Simulation summary

Compound	Space group	Case	measured	Functional	Remark	Result
Y₂TaAsO₈	Cm, no. 8	-1% equibiaxial strain in (100)	-	PBE	-	effective mass of electrons 1.53 m0
CsInHf₂O₆	P4/mmm, no. 123	under 9 GPa pressure	-	GW (G0W0@PBE)	-	calculated band gap 0.81 eV
MnCoNi₂	Pmmm, no. 47	-	-	r2SCAN	-	magnetic moment 1.71 μB per atom
orthorhombic iron diselenide	-	-	bulk modulus = 121.6 GPa (marcasite-type orthorhombic, single crystal, 300 K, single-crystal X-ray microdiffraction in diamond anvil cell)	PBE	-	K_0 116 GPa
PtCoNi₂Si₄	Pm, no. 6	-	-	LDA	-	N(E) within ~0.2 eV of E_F 0.287 states/eV per atom
TaSnS₄	-	two-dimensional (2D) nanosheet, ε_biax = +1.2% in plane	-	MACE-MPA-0 (machine-learned potential)	-	strain energy per atom 2.725 meV per atom; average in-plane stress σ_2D (+ tensile, − compressive) 0.908 N/m
sodium hydride (NaH)	Fm-3m, no. 225	biaxially strained by +2% in the (001) plane, cell otherwise fixed	-	LDA	-	ε(0) 9.8
Ba₂ZrTiO₆	Pmm2, no. 25	cell parameters taken from Pb₂ZrTiO₆	unstrained Ba2ZrTiO6 (alloy, Pm-3m): band gap = 3.3 eV (diffuse reflectance)	HSE06	-	calculated band gap 3.73 eV
copper aluminum diselenide (CuAlSe₂)	Amm2, no. 38	-1% equibiaxial strain in (001)	-	rev-vdW-DF2	-	N(E) within ~0.2 eV of E_F 0.190 states/eV per atom; mean Fermi velocity ⟨v_F⟩ 8.656 10⁵ m/s; strain energy per atom 2.574 meV per atom; average in-plane normal stress (+ tensile, − compressive) -2.023 GPa
VNbO₄	Cmmm, no. 65	+1.2% equibiaxial strain in (001)	-	PBEsol	-	distance from Nb to its farthest first-shell neighbor 2.013 Å; ε_zz (z normal to the (001) plane) -1.055 %
MgSc2C2	P-6m2	+1% biaxial strain in the (0001) plane, other dimensions held	-	revTPSS	-	strain energy per atom 1.833 meV per atom; average in-plane normal stress (+ tensile, − compressive) 2.373 GPa
PdAg3Co2Sn2	Pm	-	-	PET-OMat-S (machine-learned potential)	without LO-TO splitting	highest Γ-point phonon frequency 191 cm-1